DFT results

When vacancy-compensated ZrO2:Y (space group Pca21, 6.25 at.% Y on a cation basis, 1.56% of O sites empty, dopants filling neighboring cation planes ⊥ c in turn) (Zr30Y2O63 cell at its equilibrium lattice parameters) is calculated with GGA-PBEsol, the lattice constant a is 5.247 Å, the lattice constant b is 5.073 Å and the lattice constant c is 5.105 Å.
We ran GGA-PBEsol on Y-doped wurtzite AlN with Y on 4.17% of cation sites (fully relaxed Al46Y2N48 supercell, one special quasi-random structure) (remark: not checked against measurements) and found that its lattice constant a is 3.142 Å and its lattice constant c is 5.010 Å.
We ran GGA-PBEsol on wurtzite-type Al0.75Sc0.25N containing O at 6.25% of anion sites and charge-balancing cation vacancies at 2.08% of cation sites ((0001) film, in-plane biaxial strain -1%, a single quasi-random Al35Sc12N45O3 configuration) (remark: not checked against measurements) and found that its lattice constant a is 3.196 Å and its lattice constant c is 5.044 Å.
We ran GGA-PBEsol on Zn-Si co-doped h-BN-like AlN (16.7% Zn, 16.7% Si of cation sites), constrained to be planar (fully relaxed Al32Zn8Si8N48 supercell, one special quasi-random structure) (remark: not checked against measurements) and found that its lattice constant a is 3.290 Å and its lattice constant c is 4.214 Å.
We ran LDA on Y-doped wurtzite AlN with Y on 8.33% of cation sites ((0001) film, in-plane biaxial strain -3%, a single quasi-random Al44Y4N48 configuration) (remark: not checked against measurements) and found that its lattice constant a is 3.055 Å and its lattice constant c is 5.095 Å.
When CrB-type YGe (Cmcm) (axes c < a < b) is calculated with r²SCAN, the lattice constant a is 4.285 Å, the lattice constant b is 10.728 Å and the lattice constant c is 3.956 Å. As measured, YGe (Cmcm) has a = 4.262, b = 10.694, c = 3.941 Å (powder, diffraction, on the paper's own axes).
When Sc-doped wurtzite AlN with Sc on 33.3% of cation sites, confined to alternate (0001) planes (Al32Sc16N48 cell at its equilibrium lattice parameters) is calculated with r²SCAN, the lattice constant a is 3.254 Å and the lattice constant c is 5.085 Å.
When wurtzite AlN with a La cation site fraction of 25% and every dopant column along c fully occupied (Al36La12N48 cell at its equilibrium lattice parameters) is calculated with GGA-PBEsol (remark: not checked against measurements), the lattice constant a is 3.309 Å and the lattice constant c is 5.264 Å.